First-principles data

Task: estimate the rev-vdW-DF2 result for PtSnWSe6 (space group P3m1, trigonal) (at 2 GPa).
Answer: volume 21.8 Å³/atom

Task: estimate the DFT (PBE) result for barium metaantimonate (space group P-31m, trigonal) (-1.2% biaxial strain in the (0001) plane).
Answer: volume 16.1 Å³/atom
Measurements on unstrained BaSb2O6 (P-31m) find a volume of 15.59 Å³/atom (294 K, diffraction).